According to EV93, TaNiGa (space group Cmcm) (-3% biaxial strain in the (010) plane, other dimensions held) has a theoretical band gap of 0.0 eV. Experimentally, unstrained Ga2Se3 (β, Cc) has a band gap of 2.04 eV (77 K, indirect, electroabsorption). At the WC level, beta-Ga2Se3 (space group Cc) (+0.5% uniaxial strain along [010]) shows a theoretical band gap of 1.1 eV. At the TM level, SrCaFeGeO6 (space group P42/mmc) shows a theoretical band gap of 0.0 eV. At the HSE level, PuRuB4 (space group Cmmm) (ε = +3% along [010], all other strain components zero) (remark: not the ground state) shows a theoretical band gap of 0.0 eV. At the GGA-PBEsol level, TaRhCoZn (space group F-43m) (+1.2% biaxial strain in the (110) plane) shows a theoretical band gap of 0.0 eV. At the r²SCAN level, WPtGe (space group Pnma) (constrained to the TiPtGe lattice) shows a theoretical band gap of 0.0 eV. At the HSE level, Li2AlBSe4 (space group I-4) shows a theoretical band gap of 3.5 eV. At the HSE level, Sr2ScIn3O8 (space group R-3m) (constrained to the Sr2In3GaO8 lattice) shows a theoretical band gap of 3.7 eV. According to GW (G₀W₀@r2SCAN), ZrGa2F8 (space group C2/m) has a theoretical band gap of 7.2 eV. According to r²SCAN, ordered Ta0.5Nb0.5VGe0.5Si0.5 (space group Pm) has a theoretical band gap of 0.0 eV. According to HSE, U3ReO12 (space group Im-3m) ((110) in-plane biaxial strain of +1.5%) (remark: doubtful) has a theoretical band gap of 0.5 eV. Experiment gives Lu2Si2O7 (C2/m) an optical gap of 7.15 eV (10 K, exciton peak in synchrotron VUV luminescence excitation). At the B3LYP level, lutetium pyrosilicate (space group Fd-3m) shows a theoretical band gap of 7.3 eV. According to HSE, BeAs2 (space group P21/c) (at 5 GPa) has a theoretical band gap of 1.3 eV. At the B1WC level, Al6MoO12 (space group R-3) shows a theoretical band gap of 3.9 eV. At the r2SCAN+rVV10 level, In2GeS4 (space group I-4m2) shows a theoretical band gap of 0.0 eV. According to BLYP, AgCo3Al4 (space group P4/mmm) has a theoretical band gap of 0.0 eV. At the LDA level, LaMnTiSi2 (space group I-4m2) (constrained to the LaMnTiGe2 lattice) shows a theoretical band gap of 0.0 eV. At the HSE06+D3 level, Te2Se (space group P63mc) (+3% uniaxial strain along [0001], other dimensions held) shows a theoretical band gap of 0.9 eV. At the HSE level, YLuO3 (space group Pnma) ((100) in-plane biaxial strain of +3%) shows a theoretical band gap of 5.7 eV. According to HSE, ordered In0.5Ga0.5BN2 (space group P1) has a theoretical band gap of 3.2 eV. According to DSH, ZnGa2SnO6 (space group R3) (under uniaxial strain of +2% in the [11-20] direction) has a theoretical band gap of 4.7 eV. At the MS2 level, InSbTe2 (space group C2/m) shows a theoretical band gap of 0.4 eV. At the GGA-PBEsol level, Y3ScPt4Ag4 (space group Cm) (ε = +3.6% along [100], all other strain components zero) shows a theoretical band gap of 0.0 eV. According to HSE, PbWSSe3 (space group Pm) has a theoretical band gap of 0.0 eV. According to HSE, PbCd2ZnSe4 (space group Cm) has a theoretical band gap of 1.1 eV. At the HSE level, Ba3HfMn2O9 (space group P-3m1) shows a theoretical band gap of 2.8 eV. At the N12 level, Zr3GeO8 (space group I-42m) shows a theoretical band gap of 4.2 eV. At the GW (G₀W₀@r2SCAN) level, InGa6As7 (space group R3m) ((0001)-plane biaxial strain: -2.4%, cell clamped out of plane) shows a theoretical band gap of 1.3 eV. When unstrained PbO (α, P4/nmm) is measured, the band gap is 1.96 eV (direct). At the PBE0-1/3 level, α-lead(II) oxide (under uniaxial strain of +1% in the [110] direction) shows a theoretical band gap of 3.0 eV. When Li2RuO3 (monoclinic dimerized honeycomb (valence bond crystal), P21/m) is measured, the band gap is 0.11 eV (single crystal, 300 K, infrared reflectance with Tauc-Lorentz fit). At the PBEsol+SOC level, lithium ruthenate (space group Immm) shows a theoretical band gap of 0.0 eV. At the GGA-PBEsol level, Ag2CdBr2I2 (space group P1) shows a theoretical band gap of 1.6 eV. According to HSE, ordered Cs2AgP0.5As0.5 (space group Amm2) ((100) in-plane biaxial strain of -0.8%) has a theoretical band gap of 1.6 eV.